We ran ωB97M-V//ωB97X-D3(BJ) on gaseous Hf(OMe)3(SMe) (name: (methanethiolato)trimethoxohafnium) (remark: not checked against measurements) and found that its first vertical ionization energy is 8.46 eV and its ionization energy (adiabatic) is 8.01 eV.

We ran ωB97M-V//ωB97X-D3(BJ) on the gas-phase ion-pair formation e⁻ + Rh(Me-amd)2 → Rh(Me-amd)⁺ + Me-amd⁻ + e⁻ (Me-amd: N,N'-dimethylacetamidinato) (remark: not checked against measurements) and found that its thermochemical threshold Eth(0 K) is 8.47 eV.

We ran LAK on r2SCAN geometries on a Ga atom (bonded to 4 O; to 5 O without the defect; 3.22 Å from the defect) at an O vacancy holding one H (charge -1; as H on metal; the missing O was bonded to 1 In, 1 Ga and 1 Zn; nearest metals Ga at 1.8 Å, Zn at 2.1 Å, In at 2.6 Å, Zn at 2.7 Å and Zn at 3.3 Å) in InGaZnO4 in the amorphous phase (remark: such values missed their lab check; a learned potential made the glass; it may ionize in a larger cell; metals trap two of the electrons, and in HSE06 such forms are almost never as stable as charge +1; includes a lasting rearrangement of the glass) and found that its C_Q(⁷¹Ga) is 17.0 MHz.

When an O atom (bonded to 1 Ga and 2 Zn; 3.76 Å from the defect) at interstitial H (charge -1; as H on metal; nearest metals Zn at 1.6 Å, Zn at 1.7 Å, Zn at 3.2 Å, Zn at 3.2 Å and Zn at 3.2 Å) in amorphous Ga-Zn oxide (Ga:Zn = 1:5) is calculated with HSE06 on r2SCAN geometries (remark: such values missed their lab check; a learned potential made the glass; usually not the lowest form at this charge), the ¹⁷O C_Q is 4.83 MHz.

We ran CCSD(T)//ωB97X-D3(BJ) on electron-impact cracking of CF3COF gas to CF3CO⁺ + F + 2e⁻ (parent molecule: trifluoroacetyl fluoride) and found that its thermochemical threshold Eth(0 K) is 13.60 eV.

We ran PBE0-D3(BJ)//ωB97X-D3(BJ) on the gas-phase dissociative electron attachment e⁻ + Hf(MeCp)(NMe2)2 → Hf(MeCp)(NMe2) + NMe2⁻ (remark: not checked against measurements; a ground state's spin is unsure) and found that its thermochemical threshold Eth(0 K) is 3.50 eV.

When the Si(Hf)–In(Hf) pair in m-HfO2 (charge -1, C1 symmetry, local vibrational mode: the highest of 2, mainly a stretch of O-Si) is calculated with HSE06 at r2SCAN's lattice (remark: its lab check passed, but had no case like this), the harmonic vibrational frequency is 965 cm^-1.

We ran r2SCAN ΔSCF on r2SCAN+rVV10 geometries on a Hf atom (in H7HfIN3Si; bonded to 3 N, and to 4 N of the surface) of the adsorbed product of the step Hf-N-H* + SiH2I2 → Hf-N-SiH2I* + HI (earlier: HfCl4 binds at N-H and loses Cl as HCl, then NH3 replaces the grafted group's Cl with NH2, releasing HCl (three times)) on (0001) surface of β-Si3N4 with NH2 and NH coverages of 6.0 and 6.0 nm⁻² (θ = 0.67 nm⁻²) (remark: not checked against measurements; the product may have lower forms; less sure for a transition metal in a compound) and found that its Hf 4f7/2 binding energy shift relative to Hf bonded to 4 Cl in gas-phase HfCl4 is -4.91 eV, its Hf 4f7/2 CLS in the initial-state approximation, relative to Hf bonded to 4 Cl in an isolated HfCl4 molecule is -3.68 eV and its core-hole screening part of the Hf 4f7/2 CLS relative to Hf coordinated to 4 Cl in an isolated HfCl4 molecule is -1.23 eV.

When a near-interface Si dangling bond backed by three Si, HfO2 on Si(001) (0.6 Å into the Si from interface 1, the upper (001) face of Si against HfO2, total charge 0, reaction: among the atoms of Si• + HF, a step that breaks Si-Si, Hf-F and O-H and forms Si-F, Si-H and O-Hf) is calculated with HSE06 (remark: one path at one site in one model; an end point may not be fully relaxed; the path dips below its end; not checked against measurements), the final-state energy relative to the isolated neutral dangling bond and gas-phase HF is -0.75 eV.

We ran RPBE on a C dangling bond (three Si back bonds) near the interface of SiO2 with the polar faces of 4H-SiC (0.8 Å into the 4H-SiC from interface 2, the C face, (000-1), of 4H-SiC against SiO2, total charge 0, reaction: C• + H2O → C-OH + H) (remark: one path at one site in one model; not checked against measurements) and found that its ETS − EIS is 2.21 eV, its reverse reaction barrier is 0.72 eV and its reaction energy, ΔE is 1.49 eV.

We ran r2SCAN-D4/SMD//B3LYP-D4 on F⁻-induced rupture of the Si–Si bond in the model silicon cluster SiH2(SiH3)-SiH3 in water with NH4⁺ present (with 3 extra water molecules treated explicitly, 1 mol L⁻¹ preassembled etchant, via an associative pathway) (remark: this method missed its lab check) and found that its complexation free energy at 25 °C (reactant complex minus separated reactants) is 29.9 kJ/mol, its Gibbs energy of activation Δ‡G for TS1 measured from the isolated reactants (formation of the Si-F bond, 25 °C) is 67.9 kJ/mol, its Gibbs free energy of the first intermediate (adduct) relative to the separated reactants at 25 °C is 58.7 kJ/mol, its G_rel of intermediate 2 after bond scission and attachment of a new group to the center (25 °C, reference: separated reactants) is 107.9 kJ/mol, its ΔG‡(TS3) relative to separated reactants (Si–O formation + 2 H transfers, 25 °C) is 105.6 kJ/mol and its product-complex free energy at 25 °C, referenced to the free reactants is -11.9 kJ/mol.

When the gas-phase silylation WF6 + SiH4 → W(SiH3)F5 + HF is calculated with ωB97M-V//ωB97X-D3(BJ) (remark: not checked against measurements), the enthalpic barrier at 298 K from infinitely separated reactants along the singlet reaction path is 219.9 kJ/mol.

We ran r2SCAN+rVV10 with PBEsol's Born charges and ε∞ on rutile TiO2 with 4 Ti replaced by Al and 2 oxygen vacancies in a supercell of 12 formula units (lowest arrangement found, stress-free, space group Pmma, the ideal rutile cell's axes a ≤ b, single domain at 0 K and fixed strain) (remark: this method missed its lab check; undoped rutile TiO2 comes out much too soft) and found that its smallest principal component of the static permittivity tensor is 17.5, its intermediate principal static dielectric constant is 23.5 and its maximum principal static relative permittivity is 41.0.

We ran LC-ωPBE-D3(BJ)/SMD//B3LYP-D4 with no outer waters on the aqueous conversion of [MoOCl2(OH)(H2O)2] (distorted octahedral, doublet) to [MoOCl2(OH)(H2O)] (trigonal bipyramidal, doublet) (reaction balanced with liquid water) (remark: not checked against measurements) and found that its standard Gibbs energy difference (products − reactants) at 25 °C is 1.4 kJ/mol.

When *MoI4 + *SiI3 → *MoI3 + *SiI4 on Si-terminated tetragonal-phase MoSi2(112) is calculated with harmonic transition-state theory on r2SCAN+rVV10//rev-vdW-DF2 (remark: the same calculation in rev-vdW-DF2 missed its lab check on barriers; close to its periodic image, so may depend on the cell's size; only an estimate, as no saddle converged), the log10 of the forward rate constant in s⁻¹ at 200 °C, per site at unit coverages is 2.3, the log10 of the forward rate constant in s⁻¹ at 300 °C, per site at unit coverages is 4.2 and the log10 of the forward rate constant in s⁻¹ at 400 °C, per site at unit coverages is 5.5.

When the MoOF4···SiH3NHSiH3 precursor complex for gas-phase conversion to MoO(N(SiH3)2)F3 and HF (singlet; second reactant: a molecular model of an imide bridge; surface modeled: silicon nitride) is calculated with r2SCAN-D4//ωB97X-D3(BJ) (remark: not checked against measurements), the enthalpy minus the summed enthalpies of the isolated reactants, all at 298 K is -59.1 kJ/mol.

When an O vacancy close to the o-Hf0.5Zr0.5O2(100)/a-SiO2 heterointerface (0.6 Å into the amorphous SiO2 from interface 1, total charge 0, reaction: among the atoms of the O vacancy + H2, a step that breaks Zr-H, Hf-H and Si-H and forms Zr-H, Hf-H and Si-H) is calculated with r²SCAN (remark: one path at one site in one model; a more direct path may be much lower; only H's modes are counted; not checked against measurements), the zero-point vibrational energy (ZPVE) correction to the forward barrier height, with H is -0.054 eV, the ZPE(TS) − ZPE(initial state), D isotope is -0.038 eV, the ΔZPE‡_rev (H) is -0.054 eV, the zero-point correction to the reverse barrier with deuterium is -0.038 eV, the zero-point energy correction to the reaction energy, with hydrogen is 0.000 eV and the zero-point energy correction to the reaction energy, with deuterium is 0.000 eV.

We ran scalar-relativistic LDA on an isolated neutral Ca–Co atom pair (lowest-lying state found, measured from the free-atom dissociation limit) (remark: not checked against measurements) and found that its interatomic potential at 0.5 Å is 1011.6 eV, its interatomic potential at 0.6 Å is 528.9 eV, its interatomic potential at 0.7 Å is 282.8 eV, its interatomic potential at 0.8 Å is 158.6 eV, its interatomic potential at 0.9 Å is 92.39 eV and its interatomic potential at 1 Å is 54.48 eV.

When In3 cluster adsorbed on monolayer MoS2 (adsorption only, no surface reaction) is calculated with rev-vdW-DF2 (remark: the same calculation in r2SCAN+rVV10 missed its lab check; the heaped form may be barely stable, or a saddle), the energy of the heaped or upright form less the flat-lying form is 0.53 eV.

We ran r2SCAN+SOC + Boltzmann transport with a constant mean free path on B20 AlPt (geometry optimized at the r²SCAN level) (remark: the same calculation in r2SCAN missed its lab check) and found that its ordinary Hall coefficient for ωcτ ≪ 1 at 295 K (RH < 0 for electrons) is 18.9 ×10⁻¹⁰ m³/C.

We ran B3LYP-D4/C-PCM on the second intermediate in the aqueous cleavage of the Ge-N bond of Ge(OH)3-NHGe(OH)3 (a cluster model of the oxidised surface of a nitride of Ge) by F⁻ (3 further explicit waters, etchant at 1 mol/L, associative path; at this point: adduct) and found that its Ge–N distance to the leaving group is 2.058 Å, its internuclear separation R(Ge–F) of the new bond is 1.862 Å and its angle θ between the newly formed bond and the bond to the leaving group (LG) is 175 deg.

We ran RPBE//rev-vdW-DF2 on Zr2Al3 (Fdd2) and found that its ΔHf is -0.5 eV/atom. In experiments on it, the formation enthalpy is -298 kJ/mol (orthorhombic Al3Zr2 type (oF40), 298 K, solution calorimetry in liquid Al).

We ran ωB97X-D3(BJ) on gaseous Si2H5(NiPr2)⁻ (doublet, anion of: (diisopropylamino)disilane) (remark: the ion is at best metastable) and found that its max. Si-H bond distance is 1.567 Å and its Si–Si separation is 2.423 Å.

When the reaction O-[C3H9Si]* + AlCl3 → O-AlCl2* + [C3H9Si]Cl at a full inhibitor layer of (dimethylamino)trimethylsilane (bound by SiMe3(NMe2) + H* → SiC3H9* + C2H7N; 2.8 per nm²) on amorphous SiO2 with 4.1 OH/nm² (1.45 nm² surface unit cell, gas-phase pressure of 10 Pa) is calculated with transition-state theory on ωB97M-V//r2SCAN+rVV10 (remark: not checked against measurements; one patch of a glass that a learned potential made; the slab has a lower form; with estimated vibrations), the log₁₀ of the net reaction rate per surface site (s⁻¹) at 150 °C, side reactions ignored is -3.3, the log₁₀ of the net reaction rate per surface site (s⁻¹) at 250 °C, side reactions ignored is -2.8 and the log₁₀ of the net reaction rate per surface site (s⁻¹) at 350 °C, side reactions ignored is -2.5.